First-principles data

compound & symmetry & case & method & remark & result & experiment \\
\hline
GaP & R-3m & +1.5% biaxial strain in the (0001) plane & PBEsol & - & length of lattice vector a 3.885 angstrom; lattice parameter c 18.98 angstrom; ρ 4.045 g/cm3; average nearest-neighbour interatomic distance 2.300 angstrom; smallest first-neighbour distance of gallium 2.393 angstrom; longest Ga bond length in the first coordination shell 2.451 angstrom & unstrained GaP (sphalerite, F-43m): density 4131 kg/m³ \\
Ba$_{2}$SrSn$_{3}$O$_{9}$ & #65 & - & RPBE & - & CBM effective mass 0.15 m_e & - \\
titanium disulphide & - & 2D sheet & PW91 & doubtful: the gap is so narrow that the bands may be crossed or inverted & computed E$_{gap}$ 0.04 eV & - \\
Sc$_{2}$InGaO$_{6}$ & #164 & (0001) plane strained biaxially by +2% & r2SCAN0 & - & computed minimum direct energy gap 4.524 eV & - \\
SrLa & #166 & - & PET-MAD-S 1.6 (machine-learned potential) & - & Hill shear modulus 8.13 GPa; Young's modulus (Voigt–Reuss–Hill average) 20.80 GPa; ΔE relative to Cmmm -5.18 meV per atom; Hill-averaged Poisson ratio 0.279; polycrystalline longitudinal elastic wave velocity v$_{l}$ 2.449 km s⁻¹; shear sound speed (polycrystalline) 1.355 km s⁻¹ & - \\
potassium hexabromoselenate(IV) & #225 & uniaxial [111] strain of +2% & PBE+D3 & doubtful & orientationally averaged effective hole mass (harmonic average) 1.076 m_e & - \\
zirconium(IV) silicate & #26 & - & PBEsol & - & ρ 3.385 g/cm3; average nearest-neighbour interatomic distance 1.792 angstrom; length of lattice vector a 3.740 angstrom; b-axis length 8.687 angstrom; lattice parameter c 5.535 angstrom; average of the 5 shortest interatomic distances from the Si site 1.756 angstrom & ZrSiO4 (zircon, I41/amd): density 4.7 g/cm³ (mineral) \\
CrMnAs$_{2}$ & #164 & - & r2SCAN & - & net spin moment 1.60 Bohr magnetons per atom & - \\
TiGe$_{2}$O$_{6}$ & #5 & (010) plane strained biaxially by -3% & rigid-ion Morse (force field) & - & strain energy E$_{s}$ 3.290 meV per atom; ⟨σ$_{∥}$⟩ (tension positive) -1.074 GPa & - \\
Ga$_{2}$NP & #156 & (0001) plane strained biaxially by -2.4% & PBEsol & - & density of states within about 0.2 eV of the Fermi energy 0.089 states/eV per atom; strain energy E$_{s}$ 13.78 meV per atom; ⟨σ$_{∥}$⟩ (tension positive) -6.061 GPa & - \\
LiCaAlP$_{2}$ & #47 & - & PBE & - & volume 23.9 Å3/atom & - \\
carbon & - & 2D sheet, uniaxial ΔL/L$_{0}$ = +1.5% along the in-plane direction orthogonal to a shortest lattice vector & LDA & doubtful & electron work function 4.69 eV & - \\
La$_{2}$ScAlO$_{6}$ & #123 & pressure: 5 GPa & r2SCAN & - & volume change -2.488 % & - \\
PbHgI4 & R-3m & - & PBE+rVV10L & - & CBM effective mass 0.50 m_e & - \\
WMoS$_{2}$Se$_{2}$ & #187 & - & SevenNet-l3i5+D3(BJ) (machine-learned potential) & - & B$_{0}$ 58 GPa & - \\
Al$_{3}$As$_{2}$Sb & #156 & - & vdW-DF-cx & - & wavenumber of the lowest-lying optical phonon at the Brillouin zone centre (negative if imaginary) 53.29 cm^-1 & - \\
Pb3Ti2SnO9 & Cm & +0.75% biaxial strain in the (001) plane & MACE-MPA-0 (machine-learned potential) & - & strain energy E$_{s}$ 0.828 meV per atom; ⟨σ$_{∥}$⟩ (tension positive) 1.181 GPa & - \\
Y$_{3}$ScO$_{6}$ & #156 & - & PBE & - & computed minimum direct energy gap 4.057 eV & - \\
ordered Ta$_{0.5}$Nb$_{0.5}$ & #65 & - & PBEsol & - & density of states within about 0.2 eV of the Fermi energy 1.384 states/eV per atom; mean carrier speed at the Fermi energy 5.436 10⁵ m/s; Hill shear modulus 54.83 GPa; Young's modulus (Voigt–Reuss–Hill average) 150.4 GPa; Hill-averaged Poisson ratio 0.372; polycrystalline longitudinal elastic wave velocity v$_{l}$ 4.560 km s⁻¹ & - \\
TiMo$_{2}$PtS$_{8}$ & #156 & (0001) plane strained biaxially by +2% & PBE+D3(BJ) & - & strain along the (0001) plane normal -1.016 % & - \\
HfTiCr$_{2}$N$_{4}$ & #10 & - & PBEsol & - & average of the 6 shortest interatomic distances from the Cr site 2.076 angstrom & - \\
GeBi$_{2}$S$_{4}$ & #119 & - & PET-OMat-S (machine-learned potential) & - & wavenumber of the lowest-lying optical phonon at the Brillouin zone centre (negative if imaginary) -169.4 cm^-1 & - \\
SnPtS$_{4}$ & #164 & (0001) plane strained biaxially by +1% & PBE+D3(BJ) & - & strain along the (0001) plane normal -1.537 % & - \\
InGa3S4 & P3m1 & - & r2SCAN & - & orientationally averaged effective hole mass (harmonic average) 0.415 m_e & - \\
Al$_{3}$PAs$_{2}$ & #156 & - & SCAN & doubtful: it includes the strain energy of another functional's geometry & formation energy -0.65 eV/atom & - \\
CaYNH$_{2}$ & #187 & - & PBE+D3(BJ) & - & formation energy -0.39 eV/atom & - \\
Co$_{3}$Sn$_{2}$S$_{2}$ & #166 & (0001) plane strained biaxially by +0.5% & PBE+rVV10L+U & - & largest atomic spin magnetic moment 1.172 μ_B & unstrained Co3Sn2S2 (rhombohedral shandite, R-3m): ordered moment 0.3 μB (for Co, earlier transport measurements as cited) \\
gadolinium orthogallate & #161 & - & PBEsol & - & ρ 8.120 g/cm3; average nearest-neighbour interatomic distance 2.013 angstrom; length of lattice vector a 5.447 angstrom; lattice parameter c 13.13 angstrom; average of the 6 shortest interatomic distances from the Gd site 2.380 angstrom & - \\
InGaN2 & P-4m2 & - & WC & - & volume 13.6 Å3/atom & - \\
KLaSn$_{2}$O$_{6}$ & #121 & - & PBEsol+D3 & - & orientationally averaged effective hole mass (harmonic average) 1.288 m_e & - \\
CuAu-I Ga$_{0.5}$Al$_{0.5}$As & - & (001) plane strained biaxially by -2% & PBE & - & volume 23.1 Å3/atom & - \\
NiAs-type SnCu & #194 & uniaxial [0001] strain of +0.5% & r2SCAN & without LO-TO splitting & ω$_{max}$(Γ) 226 cm^-1 & - \\